{"compound": "monoclinic gold(III) chloride (AuCl3)", "space_group": "P21/c, #14", "system": "+0.5% biaxial strain parallel to (001)", "method": "GW (G0W0@r2SCAN)", "calculated band gap [eV]": 3.63}
{"compound": "tetragonal Au1 Co1 Cu2 In8", "space_group": "I4/mmm, #139", "method": "AM05", "density of states within about 0.4 eV of the Fermi level [states/eV per atom]": 0.493}
{"compound": "hexagonal Mo1 Ni3", "space_group": "P63/mmc, #194", "method": "PET-OMat-S (machine-learned potential)", "elastic Debye temperature [K]": 438.7}
{"compound": "orthorhombic C1 Cl1 N1", "space_group": "Imm2, #44", "lab value": "C1 Cl1 N1 (Pmmn): volume 21.63 Å³/atom (diffraction)", "method": "r2SCAN+D3(BJ)", "remark": "doubtful", "volume [Å³/atom]": 21.5}
{"compound": "TaNbO5", "space_group": "Pm", "method": "DFT-r2SCAN", "remark": "doubtful", "electron effective mass [m_e]": 0.59}
{"compound": "zinc-blende copper(I) chloride", "space_group": "F-43m, #216", "lab value": "band gap 3.5 eV (direct, approximate)", "method": "PBE0", "calculated band gap [eV]": 2.38}
{"compound": "trigonal C1 Sc6", "space_group": "P-31m, #162", "method": "HISS", "volume [Å³/atom]": 22.6}
{"compound": "trigonal I7 Nb3 Te1", "space_group": "P3m1, #156", "method": "r2SCAN+D3(BJ)", "calculated band gap [eV]": 0.63}
{"compound": "trigonal Hg1 Mg3 Se8 Zn4", "space_group": "P3m1, #156", "method": "DFT-r2SCAN", "volume [Å³/atom]": 24.9}
{"compound": "triclinic Si4 Ti1 Zr1", "space_group": "P-1, #2", "system": "[100], [010] shear strain component = +3%", "method": "N12-SX", "density of states within about 0.4 eV of the Fermi level [states/eV per atom]": 0.222}
{"compound": "rhombohedral Cd3 Hg2 Se5", "space_group": "R3m, #160", "method": "DFT-r2SCAN", "volume [Å³/atom]": 29.2}
{"compound": "monoclinic C14H24N2NiO15P4", "space_group": "C2/c, #15", "system": "+2% biaxial strain parallel to (001)", "method": "rVV10", "largest spin moment on one atom [μB]": 1.591}
{"compound": "Mo4TaN4", "space_group": "I4/m", "method": "DFT-PBEsol", "calculated band gap [eV]": 0.00}
{"compound": "AlGa3S4Cl4", "space_group": "Cm", "method": "EV93", "mean electronic relative permittivity": 3.657, "long-wavelength refractive index (mean over directions)": 1.912}
{"compound": "tetragonal Fe2 Ni3 Pt1 V2", "space_group": "I4mm, #107", "method": "DFT-r2SCAN", "transverse speed of sound in a polycrystal [km/s]": 2.979, "elastic Debye temperature [K]": 432.4}
{"compound": "orthorhombic Fe1 Pd2 Se2", "space_group": "Ibam, #72", "system": "-2.4% strain applied along the [010] axis", "method": "DFT-PBEsol", "volume [Å³/atom]": 15.2}
{"compound": "triclinic As1 F3 O4 Sn3", "space_group": "P1, #1", "system": "lattice parameters set to Ge3AsO4F3 values", "method": "DFT-HSE06", "calculated smallest direct gap [eV]": 4.263}
{"compound": "Sc2Rh4CdAl", "space_group": "P4/mmm", "method": "DFT-PBEsol", "volume [Å³/atom]": 15.2}
{"compound": "tetragonal Ba4 I1 Sb1 Te2", "space_group": "I4/mmm, #139", "method": "DFT-PBEsol", "elastic constant C13 [GPa]": 7.51, "elastic constant C33 [GPa]": 63.22, "elastic constant C44 [GPa]": 9.48, "Poisson's ratio (Hill average)": 0.263, "longitudinal speed of sound in a polycrystal [km/s]": 3.115, "transverse speed of sound in a polycrystal [km/s]": 1.766}
{"compound": "SnBiTe3", "space_group": "P21/m", "method": "PET-MAD-S 1.6 (machine-learned potential)", "formation energy [eV/atom]": -0.23}
{"compound": "NaLaCu2I6", "space_group": "R-3", "method": "PET-OMat-S (machine-learned potential)", "formation energy [eV/atom]": -1.00}
{"compound": "orthorhombic Mn1 Ni5 Zn6", "space_group": "Immm, #71", "method": "DFT-PBEsol", "lowest optical phonon at the zone centre (negative if imaginary) [cm⁻¹]": 107.5}
{"compound": "monoclinic Pb1 Pd1 Y2", "space_group": "P21/m, #11", "method": "DFT-PBEsol", "calculated band gap [eV]": 0.00}
{"compound": "MnFe3N4", "space_group": "P-43m", "method": "PET-OMat-S (machine-learned potential)", "lowest optical phonon at the zone centre (negative if imaginary) [cm⁻¹]": 153.2}